First-principles data

FrKAlAgCl6 (F-43m) | HSE06 | formation energy -1.60 eV/atom
Cu2ZnSnS4 (Pmn21), +2.4% biaxial strain in the (010) plane | r2SCAN | calculated band gap 0.32 eV
MoSe4Ti (C2/m, no. 12), on the lattice of HfTiSe4 | r2SCAN+rVV10 | electronic DOS in a window of about ±0.2 eV centered on the Fermi energy 0.346 states/eV per atom | DOS spin polarization near EF 89.74 % | maximum local spin moment 1.828 μ_B
AlBiTe (Cmc21), on the lattice of AlBiSe | r2SCAN | average nearest-neighbor distance 2.623 Å | average distance from the Te site to its 3 nearest neighbors 2.609 Å
Ca3O4Pb (Pm-3m, no. 221) | PBEsol | softest optical mode frequency at q = 0 (negative if unstable) 95.51 cm⁻¹ | refractive index difference ne − no 0.000
AlF6K3 (R-3, no. 148) | MS2 (remark: doubtful: it includes the strain energy of another functional's geometry) | formation energy -3.10 eV/atom; vs measured: AlF6K3 (I41/a): formation enthalpy = -3330 kJ/mol (298 K, thermochemical tables)
FeTi2Ge2 (P4/mbm) | SevenNet-0 (machine-learned potential) | formation energy -0.56 eV/atom
CdCeZn (P6_3/mmc, no. 194), on the lattice of CeZnIn | PBEsol | magnetization M 0.34 μ_B/atom